First-principles data

WC gives TaRb2Br6 (space group Fm-3m) a density of states within about 0.2 eV of the Fermi level of 0.889 states/eV per atom, a shear modulus (Hill average) of 8.20 GPa, a Young's modulus (Hill average) of 20.86 GPa, an elastic constant C11 of 22.42 GPa, an elastic constant C12 of 11.63 GPa and an elastic constant C44 of 10.86 GPa.
PBEsol+SOC gives PdFe3 (space group P2/m) a density of states within about 0.2 eV of the Fermi level of 0.773 states/eV per atom, a largest spin moment on one atom of 2.687 μB and a largest orbital moment on one atom, in size of 0.058 μB.
HSE06+D3(BJ) predicts that Pt2TiS2Se4 (space group P3m1) has a density of states within about 0.2 eV of the Fermi level of 0.106 states/eV per atom.
DFT-HSE06 gives InCu3Au4 (space group I4/mmm) a density of states within about 0.2 eV of the Fermi level of 0.240 states/eV per atom.
DFT-r2SCAN gives CrBaS2 (space group P4/nmm) (+1.5% (001) biaxial strain) a density of states within about 0.2 eV of the Fermi level of 0.139 states/eV per atom, a spin polarisation near the Fermi level of 100 % and a largest spin moment on one atom of 3.321 μB.
DFT-HSE06 predicts that YCu (space group Cmcm) has a density of states within about 0.2 eV of the Fermi level of 0.627 states/eV per atom, a mean Fermi velocity of 3.821 10⁵ m/s, a shear modulus (Hill average) of 22.12 GPa, a Young's modulus (Hill average) of 59.59 GPa, a Poisson's ratio (Hill average) of 0.347 and a longitudinal speed of sound in a polycrystal of 4.056 km/s. Experimentally, YCu (Pm-3m) has a Poisson's ratio of 0.3 (from measured elastic constants).
DFT-PBEsol predicts that PtCo2 (space group Fd-3m) (spins tetrahedral) has a density of states within about 0.2 eV of the Fermi level of 2.345 states/eV per atom and a largest spin moment on one atom of 1.206 μB.
AM05+SOC predicts that Fe2RuCr (space group P4/mmm) (remark: doubtful) has a density of states within about 0.2 eV of the Fermi level of 1.175 states/eV per atom, a largest spin moment on one atom of 1.259 μB and a largest orbital moment on one atom, in size of 0.038 μB.
optB88-vdW predicts that PdSi (space group Pm-3m) has a density of states within about 0.2 eV of the Fermi level of 0.404 states/eV per atom, a mean Fermi velocity of 8.461 10⁵ m/s and an energy relative to the Pnma structure of 264.7 meV/atom.
SCAN+rVV10 predicts that CrVB2 (space group Amm2) (+0.75% (001) biaxial strain) has a density of states within about 0.2 eV of the Fermi level of 0.520 states/eV per atom and a mean Fermi velocity of 3.643 10⁵ m/s.
r²SCAN-L predicts that TiNi4In3 (space group I4/mmm) has a density of states within about 0.2 eV of the Fermi level of 0.433 states/eV per atom.
SOGGA11 gives MoNiMn2O6 (space group R3) (under 2 GPa) a density of states within about 0.2 eV of the Fermi level of 0.524 states/eV per atom, a spin polarisation near the Fermi level of -53.92 % and a largest spin moment on one atom of 3.984 μB.
DFT (LDA) predicts that Pd3RhNi (space group Cm) has a density of states within about 0.2 eV of the Fermi level of 1.847 states/eV per atom, a spin polarisation near the Fermi level of -8.65 % and a largest spin moment on one atom of 0.680 μB.
mBEEF gives Bi5As4Te (space group Immm) (at 3 GPa) a density of states within about 0.2 eV of the Fermi level of 0.341 states/eV per atom.
rSCAN predicts that Pd2ScSb (space group Fm-3m) has a density of states within about 0.2 eV of the Fermi level of 0.310 states/eV per atom and a mean Fermi velocity of 4.828 10⁵ m/s.
DFT (LDA) predicts that IrRb2Br5 (space group P4/mmm) has a density of states within about 0.2 eV of the Fermi level of 0.591 states/eV per atom.
DFT-r2SCAN gives Ag3SH2 (space group Immm) (using the Ag3SF2 cell parameters) a density of states within about 0.2 eV of the Fermi level of 0.292 states/eV per atom.
DFT-r2SCAN predicts that BiSn2Au4Sb (space group I-4m2) has a density of states within about 0.2 eV of the Fermi level of 0.401 states/eV per atom.
DFT-HSE06 predicts that Ta2Se3 (space group P21/m) (-1.5% (100) biaxial strain) has a density of states within about 0.2 eV of the Fermi level of 0.272 states/eV per atom, an energy relative to the unstrained cell of 4.568 meV/atom and a mean in-plane stress, positive in tension of -2.813 GPa.
WC gives Zr3Mg5 (space group I4/mmm) (-4.5% (001) biaxial strain) a density of states within about 0.2 eV of the Fermi level of 0.867 states/eV per atom.
HISS predicts that niobium monosulfide (space group P-6m2) (uniaxially strained by +0.75% along [1-100]) has a density of states within about 0.2 eV of the Fermi level of 0.505 states/eV per atom, a mean Fermi velocity of 7.172 10⁵ m/s, an energy relative to the unstrained cell of 0.672 meV/atom and a uniaxial stress, positive in tension of 1.871 GPa.
AM05 predicts that 211 MAX phase AlNb2C (uniaxially strained by +3.6% along [11-20]) has a density of states within about 0.2 eV of the Fermi level of 0.408 states/eV per atom.
DFT-PBEsol predicts that GeZr2C2Sn (space group I-4m2) has a density of states within about 0.2 eV of the Fermi level of 0.490 states/eV per atom.
DFT-r2SCAN gives AgPd2Ba2 (space group C2/c) (using the Sr2Pd2Ag cell parameters) a density of states within about 0.2 eV of the Fermi level of 0.430 states/eV per atom, a shear modulus (Hill average) of 20.76 GPa, a Young's modulus (Hill average) of 56.73 GPa, a Poisson's ratio (Hill average) of 0.367, a longitudinal speed of sound in a polycrystal of 3.486 km/s and a transverse speed of sound in a polycrystal of 1.600 km/s.